Computed values

Task: estimate the r²SCAN+D3(BJ) result for TaMo2ReS8 (Pmm2) (-0.5% biaxial strain in the (010) plane).
Answer: calculated smallest direct gap 1.572 eV

Q: What does HSE06@PBE give for a sheet of HgZnBr4?
A: The calculated smallest direct gap is 3.264 eV.

Q: What does GW (G0W0@PBE) give for MgZnO2 (R-3m)?
A: The calculated smallest direct gap is 5.292 eV.
When MgZnO2 (alloy, P63mc) is measured, the band gap is 4.5 eV (film).

Q: What does GGA-PBEsol give for disilver carbonate (P21/m) (+4.5% biaxial strain in the (100) plane, other dimensions held)?
A: The calculated smallest direct gap is 1.244 eV.

Q: What does GW (G0W0@PBE) give for SnSiO4 (Pmn21) (+1% biaxial strain in the (001) plane)?
A: The calculated smallest direct gap is 3.403 eV.

Q: What does r²SCAN give for Na5LiF6 (C2/m)?
A: The calculated smallest direct gap is 7.187 eV.

Q: What does HSE06@PBE give for InAl5P6 (Pmm2)?
A: The calculated smallest direct gap is 2.130 eV.

Q: What does PBE+D3(BJ) give for W4SSe7 (P3m1) (+2.4% biaxial strain in the (0001) plane)?
A: The calculated smallest direct gap is 0.829 eV.

Task: estimate the PBE0@PBE result for SnSi3C4 (P-43m) (-0.5% uniaxial strain along [111]).
Answer: calculated smallest direct gap 3.130 eV

Task: estimate the HSE06@PBE result for HfZrSnO6 (P3m1).
Answer: calculated smallest direct gap 4.510 eV

Q: What does GW (G0W0@PBE) give for Al2AsSb (R3m) (+2% uniaxial strain along [11-20])?
A: The calculated smallest direct gap is 1.115 eV.

Q: What does HSE06@PBE give for AlIn3P4 (P-43m)?
A: The calculated smallest direct gap is 1.987 eV.
Experiment gives AlIn3P4 (alloy, P63mc) a band gap of 2.05 eV (nanostructure, 300 K, cathodoluminescence).